Simulation summary

Compound  Space group  Case  Theory  Remark  Result  lab value
intermetallic Ca$_{2}$Sn$_{3}$Al  No. 8  -  DFT-r2SCAN  -  crystallographic density D$_{x}$ 4.774 g/cm3; nearest-neighbor distance averaged over all atoms 2.973 angstrom; a-axis length 11.88 angstrom; lattice parameter b 4.557 angstrom; c 7.442 angstrom; lattice parameter β (conventional cell) 126.9 °  -
intermetallic TaNiAl$_{2}$  No. 123  -  DFT-HSE06  -  lowest ω$_{opt}$(Γ) (< 0 if imaginary) 127.7 1/cm  -
CuAgAl$_{2}$C$_{2}$O$_{2}$Cl$_{8}$  No. 1  -  DFT (LDA)  doubtful  directionally averaged hole effective mass (harmonic mean) 6.346 m0  -
Ti$_{4}$GeC$_{2}$P  No. 187  at the lattice parameters of Hf$_{4}$GeC$_{2}$P  DFT-PBEsol  doubtful: the average over energy may be far from the value at the Fermi level itself, and can even change the other way  density of electronic states g(E) within roughly 0.2 eV on either side of the Fermi level 0.425 states/eV per atom  -
AgRhS2  R3m  -  RPA@r2SCAN  -  formation enthalpy -0.43 eV per atom  -
Al$_{2}$B$_{3}$N$_{5}$  No. 160  P = 20 GPa  DFT-PBEsol  -  lowest ω$_{opt}$(Γ) (< 0 if imaginary) 118.0 1/cm; κ$_{l}$,avg (300 K) 140.7 W/m-K; lattice thermal conductivity κ$_{⊥}$ (normal to c) at 300 K 179.8 W/m-K; isotopically pure lattice thermal conductivity κ$_{pure}$ at 300 K, averaged over x, y and z 149.9 W/m-K  -
aluminum carbide (Al$_{2}$C)  No. 194  -  mBEEF  doubtful: it includes the strain energy of another functional's geometry  formation enthalpy -0.15 eV per atom  -
GaAl$_{3}$BP$_{5}$  No. 160  at the lattice parameters of GaAl$_{3}$BAs$_{5}$  SevenNet-l3i5 (machine-learned potential)  without LO-TO splitting  top zone-centre optical mode 635 1/cm  -
rock-salt barium oxide  No. 225  -  GW (G₀W₀@PBEsol)  -  calculated band gap E$_{g}$ 3.20 eV  band gap 4.2 eV (single crystal)
Y3Au2In  P4/mmm  -2% biaxial strain in the (100) plane  DFT-HSE06  -  density of electronic states g(E) within roughly 0.2 eV on either side of the Fermi level 0.469 states/eV per atom; elastic strain energy 9.926 meV/atom; direction-averaged in-plane stress σ$_{ip}$ (positive for tension) -2.949 GPa  -
intermetallic Ta$_{6}$Cd$_{3}$Ag  No. 38  -  DFT-PBEsol  -  density of electronic states g(E) within roughly 0.4 eV on either side of the Fermi level 0.554 states/eV per atom  -
HfMoSi$_{2}$C$_{4}$  No. 156  (0001) in-plane biaxial strain of -2%  DFT-PBEsol  without LO-TO splitting  top zone-centre optical mode 888 1/cm  -
intermetallic TiTaMoAl  No. 216  -  PBEsol+DMFT  -  largest local d moment surviving at long times in the paramagnet 0.061 μB; largest instantaneous d-shell moment m$_{inst}$ 1.634 μB; quasiparticle mass renormalization 1.065  -
titanium vanadium molybdenum nitride (Ti$_{2}$VMoN$_{2}$)  No. 44  -  DFT (LDA)  doubtful: it includes the strain energy of another functional's geometry  formation enthalpy -1.22 eV per atom  -
NaMg2InSe2S2  Fmm2  -  DFT-PBEsol  -  bulk elastic modulus 42 GPa  -
intermetallic MoZnAl$_{2}$  No. 139  -  DFT-HSE06  -  calculated band gap E$_{g}$ 0.00 eV  -
Na2Hg2TeSe  C2/m  -  DFT-r2SCAN  -  nearest-neighbor distance averaged over Se atoms 2.528 angstrom; nearest-neighbor distance averaged over Te atoms 2.677 angstrom  -
α-GeTe  R3m  -0.5% uniaxial strain along [1-100]  DFT-PBEsol  -  atomic volume 26.1 Å³ per atom  unstrained GeTe (Fm-3m): volume 27.16 Å³/atom (diffraction)
2H-chromium disulfide  No. 194  under +1.8% shear between [11$\bar{2}$0] and [0001]  rVV10  -  lowest ω$_{opt}$(Γ) (< 0 if imaginary) 23.56 1/cm  -
scandium indium gallium nitride (Sc$_{2}$In$_{2}$GaN$_{5}$)  No. 166  -  DFT-PBEsol  -  second-order elastic constant C$_{33}$ 379.9 GPa; second-order elastic constant C$_{44}$ 86.34 GPa; Voigt-Reuss-Hill Poisson ratio ν$_{VRH}$ 0.286; longitudinal wave velocity of the polycrystalline aggregate 7.048 km s⁻¹; transverse elastic wave velocity in the polycrystal 3.859 km s⁻¹; Debye temperature from elastic constants 570.1 K  -
intermetallic Co$_{3}$CuAl$_{4}$  No. 123  -  DFT-HSE06  -  calculated band gap E$_{g}$ 0.00 eV  -
barium gold phosphide (BaAu$_{2}$P$_{4}$)  No. 139  -  MACE-MPA-0 (machine-learned potential)  -  formation enthalpy -0.39 eV per atom  -
intermetallic W$_{3}$Rh$_{5}$  No. 38  -  DFT-PBEsol  -  density of electronic states g(E) within roughly 0.4 eV on either side of the Fermi level 0.750 states/eV per atom; G$_{VRH}$ 164.3 GPa; VRH Young's modulus 420.4 GPa; Γ-point frequency of the computational cell's topmost phonon branch 248.2 1/cm; Voigt-Reuss-Hill Poisson ratio ν$_{VRH}$ 0.280; longitudinal wave velocity of the polycrystalline aggregate 5.864 km s⁻¹  -
Ag2ZnGeTe4  I-42m  -  vdW-DF2  -  atomic volume 34.9 Å³ per atom  -
sodium lithium tin fluoride (NaLiSn$_{2}$F$_{6}$)  No. 146  -  DFT-r2SCAN  doubtful  lowest ω$_{opt}$(Γ) (< 0 if imaginary) 34.51 1/cm; direction-averaged optical dielectric constant 2.629; direction-averaged n(0) 1.621; double refraction (n$_{e}$ − n$_{o}$) -0.014  -
InBiTe2  R-3m  -  PET-MAD-S 1.6 (machine-learned potential)  -  lowest ω$_{opt}$(Γ) (< 0 if imaginary) 57.41 1/cm  -
WMo$_{3}$Se$_{4}$Te$_{4}$  No. 156  -  SCAN+rVV10  -  calculated band gap E$_{g}$ 0.49 eV  -
anti-CdI2-type ditungsten carbide  -  -  DFT-r2SCAN  -  phonon contribution to the basal-plane electrical resistivity at 300 K 20.50 uOhm cm; phonon-limited electrical resistivity ρ$_{c}$ at 300 K 11.79 uOhm cm; electron-phonon coupling strength λ 0.787; electron mean free path at 300 K 4.676 nm  W2C (phase not stated): resistivity 80 μΩ cm
CaF2-type platinum dialuminide  -  -  DFT-r2SCAN  -  lowest ω$_{opt}$(Γ) (< 0 if imaginary) 238.0 1/cm  -
intermetallic Ti$_{2}$CoIn  No. 216  -  DFT (LDA)  -  calculated band gap E$_{g}$ 0.00 eV  -
Al4AsBi3  Pmm2  -  LMBJ  -  directionally averaged hole effective mass (harmonic mean) 0.305 m0  -
gold indium gallium selenide (Au$_{2}$InGaSe$_{4}$)  No. 121  -  DFT-PBEsol  -  calculated band gap E$_{g}$ 0.00 eV  -